Crystal; Space group; System; Theory; Result; experiment
chalcopyrite zinc silicon arsenide; -; -1.2% biaxial strain in the (110) plane; HSE06; "unit-cell parameter a 5.610 Å; cell parameter along the c axis 10.79 Å; D_calc 4.759 g/cm^3; average nearest-neighbour interatomic distance 2.369 Å; shortest Zn nearest-neighbour distance 2.442 Å; longest Zn–neighbour distance in the first coordination sphere 2.458 Å"; unstrained ZnSiAs2 (chalcopyrite, I-42d): a = 5.606, c = 10.886 Å (298 K), density 4.7 g/cm³
cubic ScPb2TaO6; Fm-3m; -; HSE06; "unit-cell parameter a 8.130 Å; D_calc 9.100 g/cm^3; average nearest-neighbour interatomic distance 2.169 Å"; a = 8.136 Å (powder X-ray diffraction)
tetragonal Sc4BiS3; I4/mmm, #139; -; r2SCAN; "unit-cell parameter a 5.483 Å; cell parameter along the c axis 10.84 Å; D_calc 4.943 g/cm^3; average nearest-neighbour interatomic distance 2.639 Å; shortest Bi nearest-neighbour distance 2.741 Å; longest Bi–neighbour distance in the first coordination sphere 2.910 Å"; -
UAu2; Cmmm; -; PBEsol; "unit-cell parameter a 4.807 Å; unit-cell edge length b 8.309 Å; cell parameter along the c axis 2.926 Å; D_calc 17.96 g/cm^3; average nearest-neighbour interatomic distance 2.822 Å"; -